compound & space group & theory & atomic volume [Å3/atom] & lab value \\
\hline
Cs2CdTe2 & Ibam & r2SCAN+rVV10 & 44.9 & - \\
C32H20CrF10O4P2 & P-1 & r2SCAN+rVV10 & 10.9 & - \\
intermetallic YMg$_4$ & I4/m & r²SCAN & 24.6 & - \\
intermetallic NaCaTlSn & F-43m & r²SCAN & 27.7 & - \\
Ag$_2$GeSbS$_4$ & Pmn2$_1$ & r²SCAN & 23.8 & - \\
Rb4Zn7As7 & Cmcm & r2SCAN+rVV10 & 24.8 & volume = 25.44 Å³/atom (173 K, diffraction) \\
barium gallium silicide (Ba$_3$Ga$_2$Si$_3$) & Cmcm & r²SCAN & 27.8 & - \\
Y2CuGe & Amm2 & r²SCAN & 22.6 & - \\
barium copper vanadium oxide (BaCuV$_2$O$_7$) & Pnma & r²SCAN & 14.1 & volume = 14.17 Å³/atom (diffraction) \\
CsLiNpBr6 & P-31c & r2SCAN+rVV10 & 38.8 & - \\
Cs4Hg2PbSn & Amm2 & r²SCAN & 47.3 & - \\
intermetallic La$_4$YAu$_5$ & P4/mmm & r²SCAN & 26.0 & - \\